DFT results

* S6 Sn1 Ta1 Zr1 in P3m1, at a pressure of 2 GPa: r²SCAN+D3(BJ) lattice constant a 3.538 Å, lattice constant c 17.07 Å, density 5.234 g/cm³, mean distance to the nearest neighbour 2.519 Å, shortest distance from Ta to its first shell of neighbours 2.495 Å, longest distance from Ta to its first shell of neighbours 2.495 Å
* ordered Mg<sub>0.5</sub>Cd<sub>0.5</sub>PbP<sub>2</sub> in I-4: r2SCAN lattice constant a 5.992 Å, lattice constant c 11.92 Å, density 5.235 g/cm³, mean distance to the nearest neighbour 2.568 Å
* K2BaTa2O7 in I4/mmm, at 16 GPa: HSE06 lattice constant a 3.903 Å, lattice constant c 20.79 Å, density 7.229 g/cm³, mean distance to the nearest neighbour 2.071 Å, shortest distance from O to its first shell of neighbours 1.817 Å, longest distance from O to its first shell of neighbours 2.119 Å
* S3 Zr1 in P2<sub>1</sub>/m: HSE06+D3 lattice constant a 5.123 Å, lattice constant b 3.621 Å, lattice constant c 9.162 Å, density 3.687 g/cm³, mean distance to the nearest neighbour 2.321 Å, β of the conventional cell 96.68 °; vs expt.: a = 5.111, b = 3.618, c = 8.973 Å (powder XRD at room temperature, on the paper's own axes), density 3.66 g/cm³ (monoclinic, 298 K)
* ordered In<sub>0.75</sub>Al<sub>0.25</sub>Sb<sub>0.75</sub>As<sub>0.25</sub> in Cm: r2SCAN lattice constant a 8.961 Å, lattice constant b 8.980 Å, lattice constant c 7.737 Å, density 5.293 g/cm³, mean distance to the nearest neighbour 2.629 Å, β of the conventional cell 125.1 °
* I1 K1 O6 Pt1 in P312, +0.75% equibiaxial strain in (11-20): r2SCAN lattice constant a 5.207 Å, lattice constant c 6.064 Å, density 5.364 g/cm³, mean distance to the nearest neighbour 2.016 Å, shortest distance from I to its first shell of neighbours 1.912 Å, longest distance from I to its first shell of neighbours 1.914 Å
* ordered Ti<sub>0.8</sub>Zr<sub>0.2</sub>SSe in P3m1: r²SCAN+rVV10 lattice constant a 3.533 Å, lattice constant c 29.67 Å, density 4.337 g/cm³, mean distance to the nearest neighbour 2.502 Å
* MnSn4 in Fmmm: PBEsol lattice constant a 6.235 Å, lattice constant b 6.264 Å, lattice constant c 12.16 Å, density 7.405 g/cm³, mean distance to the nearest neighbour 2.711 Å
* ordered In<sub>0.2</sub>Ga<sub>0.8</sub>P<sub>0.4</sub>Sb<sub>0.6</sub> in R3m, at a pressure of 4 GPa: r2SCAN lattice constant a 4.130 Å, lattice constant c 50.67 Å, density 5.463 g/cm³, mean distance to the nearest neighbour 2.453 Å
* Ti2Nb2CN3 in P4mm: r2SCAN lattice constant a 3.080 Å, lattice constant c 8.685 Å, density 6.762 g/cm³, mean distance to the nearest neighbour 2.125 Å
* Ag1 Cu1 S1 in C2/m: rVV10 (remark: doubtful) lattice constant a 8.886 Å, lattice constant b 3.833 Å, lattice constant c 6.427 Å, mean distance from Cu to its 6 nearest neighbours 2.559 Å
* O1 Sr1 Te1 Zn1 in P6<sub>3</sub>mc: r2SCAN lattice constant a 4.184 Å, lattice constant c 12.37 Å, density 5.250 g/cm³, mean distance to the nearest neighbour 2.230 Å